{"compound": "fluorite-type PtSn₂", "method": "optB88-vdW", "atomic volume [Å³ per atom]": 24, "experiment": "volume 22.25 Å³/atom (diffraction)"}
{"compound": "Rb₂KTlI₄", "space_group": "No. 10", "system": "+1.2% uniaxial strain along [100]", "method": "rev-vdW-DF2", "total energy per atom referenced to zero strain [meV/atom]": 0.196, "σ_uniaxial (tensile > 0) [GPa]": 0.114}
{"compound": "V5Ru", "space_group": "Cmmm", "method": "r²SCAN", "E_f [eV per atom]": -0.3}
{"compound": "chalcopyrite CdSiAs2", "space_group": "I-42d", "method": "LDA", "computed band-gap energy [eV]": 0.4, "experiment": "band gap 1.55 eV (chalcopyrite)"}
{"compound": "Zr₃B₄", "space_group": "No. 71", "method": "r²SCAN", "electron-phonon mass enhancement parameter λ": 0.319, "electron mean free path (EMFP) at room temperature [nm]": 7.519}
{"compound": "Ta₂CrRu", "space_group": "No. 225", "method": "LDA", "E_f [eV per atom]": -0.2}
{"compound": "Ag₂MgGeTe₄", "space_group": "No. 82", "method": "r²SCAN", "atomic volume [Å³ per atom]": 32}
{"compound": "CsCl-type PdCu", "system": "at 12 GPa", "method": "LDA", "atomic volume [Å³ per atom]": 12, "experiment": "PdCu (Pm-3m) at ambient pressure: volume 13.34 Å³/atom (diffraction)"}